First-principles data

CuInTe2 (I-42d) / HSE06 / unit-cell edge length a 6.245 Å / cell length c 12.53 Å / crystallographic density Dx 5.891 g/cm^3 / mean nearest-neighbour distance 2.661 Å / minimum first-shell coordination distance d_min of In 2.812 Å / longest In bond length in the first coordination shell 2.812 Å; vs experiment: a = 6.179, c = 12.36 Å, density 6.1 g/cm³ (chalcopyrite)
CdAl4As2P2S (Pm), biaxial ε∥ = -0.75%, (001) plane / HSE06 / unit-cell edge length a 6.813 Å / b 3.934 Å / cell length c 16.57 Å / crystallographic density Dx 3.505 g/cm^3 / mean nearest-neighbour distance 2.381 Å / minimum first-shell coordination distance d_min of As 2.430 Å
Mg2RuGa (P63/mmc) / r²SCAN / unit-cell edge length a 4.326 Å / cell length c 8.608 Å / crystallographic density Dx 5.222 g/cm^3 / mean nearest-neighbour distance 2.675 Å
MnFe2Ni8 (C2/m) / PBEsol / unit-cell edge length a 12.59 Å / b 3.504 Å / cell length c 5.540 Å / crystallographic density Dx 8.964 g/cm^3 / mean nearest-neighbour distance 2.446 Å / β angle of the conventional unit cell 105.4 °
TiNBr (R-3m), biaxial ε∥ = +1.5%, (0001) plane / r²SCAN+D3(BJ) / unit-cell edge length a 3.483 Å / cell length c 28.09 Å / crystallographic density Dx 4.787 g/cm^3 / mean nearest-neighbour distance 2.238 Å / minimum first-shell coordination distance d_min of Br 2.758 Å / longest Br bond length in the first coordination shell 3.021 Å
Sr2Cu2O5 (Pbam) / r²SCAN / unit-cell edge length a 5.478 Å / b 10.88 Å / cell length c 3.703 Å / crystallographic density Dx 5.750 g/cm^3 / mean nearest-neighbour distance 2.022 Å / minimum first-shell coordination distance d_min of Cu 1.839 Å; vs experiment: a = 5.424, b = 10.837, c = 3.731 Å (powder X-ray diffraction, on the paper's own axes)
LiYTi2O6 (R3), uniaxially strained by +0.5% along [11-20] / HSE06 / unit-cell edge length a 5.272 Å / cell length c 13.49 Å / crystallographic density Dx 4.395 g/cm^3 / mean nearest-neighbour distance 1.922 Å / minimum first-shell coordination distance d_min of Y 2.216 Å / longest Y bond length in the first coordination shell 2.372 Å
Ti3VSe3Te5 (P3m1) / r²SCAN+rVV10 / unit-cell edge length a 3.626 Å / cell length c 26.98 Å / crystallographic density Dx 5.782 g/cm^3 / mean nearest-neighbour distance 2.663 Å
MnP-type ZrTe (Pnma), under an applied pressure of 2 GPa / r²SCAN / unit-cell edge length a 7.397 Å / b 3.776 Å / cell length c 6.950 Å / crystallographic density Dx 7.487 g/cm^3 / mean nearest-neighbour distance 2.871 Å / minimum first-shell coordination distance d_min of Te 2.871 Å; vs experiment: ZrTe (Pnma): a = 7.391, b = 3.772, c = 6.943 Å (293 K, diffraction, on the paper's own axes)
Pd, biaxial ε∥ = +1.5%, (111) plane / r²SCAN / unit-cell edge length a 3.933 Å / crystallographic density Dx 11.63 g/cm^3 / mean nearest-neighbour distance 2.753 Å / minimum first-shell coordination distance d_min of Pd 2.753 Å / longest Pd bond length in the first coordination shell 2.809 Å / strain along the (111) plane normal -1.573 %; vs experiment: unstrained Pd (Fm-3m): a = 3.88 Å, density 12 g/cm³ (at STP)
In5P2Bi2Sb (C2), biaxial ε∥ = -0.75%, (001) plane / r²SCAN / unit-cell edge length a 14.05 Å / b 6.329 Å / cell length c 9.997 Å / crystallographic density Dx 6.120 g/cm^3 / mean nearest-neighbour distance 2.662 Å / minimum first-shell coordination distance d_min of Sb 2.820 Å
chalcopyrite CdGeAs2, biaxial ε∥ = -0.75%, (110) plane / PBEsol / unit-cell edge length a 5.935 Å / cell length c 11.24 Å / crystallographic density Dx 5.616 g/cm^3 / mean nearest-neighbour distance 2.483 Å / minimum first-shell coordination distance d_min of As 2.441 Å / longest As bond length in the first coordination shell 2.617 Å; vs experiment: unstrained CdGeAs2 (chalcopyrite, I-42d): a = 5.943, c = 11.217 Å (298 K), density 5.6 g/cm³ (298 K, crystalline)
TaWCo4 (P-3m1) / r²SCAN / unit-cell edge length a 4.667 Å / cell length c 7.645 Å / crystallographic density Dx 13.83 g/cm^3 / mean nearest-neighbour distance 2.447 Å
VTe (Cmcm), uniaxially strained by +1.2% along [100] / PBEsol / unit-cell edge length a 4.257 Å / b 7.219 Å / cell length c 5.406 Å / crystallographic density Dx 7.138 g/cm^3 / mean nearest-neighbour distance 2.738 Å / minimum first-shell coordination distance d_min of V 2.703 Å
FePd3 (Pmmn), spins parallel / PBEsol / unit-cell edge length a 4.374 Å / b 5.439 Å / cell length c 4.699 Å / crystallographic density Dx 11.14 g/cm^3 / mean nearest-neighbour distance 2.685 Å
SnPt4S3Se7 (P3m1), biaxial ε∥ = -1.5%, (0001) plane / HSE06+D3 / unit-cell edge length a 3.619 Å / cell length c 27.88 Å / crystallographic density Dx 8.130 g/cm^3 / mean nearest-neighbour distance 2.480 Å / minimum first-shell coordination distance d_min of Sn 2.644 Å / longest Sn bond length in the first coordination shell 2.653 Å
TaCoAg (Cmcm), -0.8% uniaxial strain along [010] / r²SCAN / unit-cell edge length a 2.941 Å / b 15.84 Å / cell length c 3.926 Å / crystallographic density Dx 12.63 g/cm^3 / mean nearest-neighbour distance 2.515 Å / minimum first-shell coordination distance d_min of Ag 2.544 Å
C2As2F12N2Te4 (P21/c), under an applied pressure of 3 GPa / r²SCAN+D3(BJ) / unit-cell edge length a 6.081 Å / b 10.04 Å / cell length c 12.56 Å / crystallographic density Dx 4.375 g/cm^3 / mean nearest-neighbour distance 1.797 Å / minimum first-shell coordination distance d_min of C 1.155 Å
TiCo5Al4 (P4/mmm), uniaxially strained by +3% along [110] / PBEsol / unit-cell edge length a 2.916 Å / cell length c 13.93 Å / crystallographic density Dx 6.317 g/cm^3 / mean nearest-neighbour distance 2.452 Å / minimum first-shell coordination distance d_min of Al 2.442 Å / longest Al bond length in the first coordination shell 2.916 Å
Zr3TiO8 (P-43m) / HSE06 / unit-cell edge length a 5.063 Å / crystallographic density Dx 5.751 g/cm^3 / mean nearest-neighbour distance 1.994 Å / minimum first-shell coordination distance d_min of O 1.850 Å / longest O bond length in the first coordination shell 2.096 Å
Mn5B2 (C2/c) / PBEsol / unit-cell edge length a 11.22 Å / b 4.372 Å / cell length c 5.225 Å / crystallographic density Dx 7.737 g/cm^3 / mean nearest-neighbour distance 2.038 Å / β angle of the conventional unit cell 97.17 °
Mg3La3Pt2Pd (P-62m), biaxial ε∥ = +1%, (0001) plane / r²SCAN / unit-cell edge length a 7.780 Å / cell length c 4.093 Å / crystallographic density Dx 7.633 g/cm^3 / mean nearest-neighbour distance 2.930 Å / minimum first-shell coordination distance d_min of Mg 2.740 Å / longest Mg bond length in the first coordination shell 3.499 Å
Fe4GaAl5 (P4/mmm), spin polarisation off / PBEsol / unit-cell edge length a 2.907 Å / cell length c 14.46 Å / crystallographic density Dx 5.815 g/cm^3 / mean nearest-neighbour distance 2.466 Å
La2Ir4GeSi3 (P-4m2), biaxial ε∥ = -3.6%, (001) plane / r²SCAN / unit-cell edge length a 4.076 Å / cell length c 10.38 Å / crystallographic density Dx 11.59 g/cm^3 / mean nearest-neighbour distance 2.578 Å / minimum first-shell coordination distance d_min of Si 2.416 Å / longest Si bond length in the first coordination shell 2.485 Å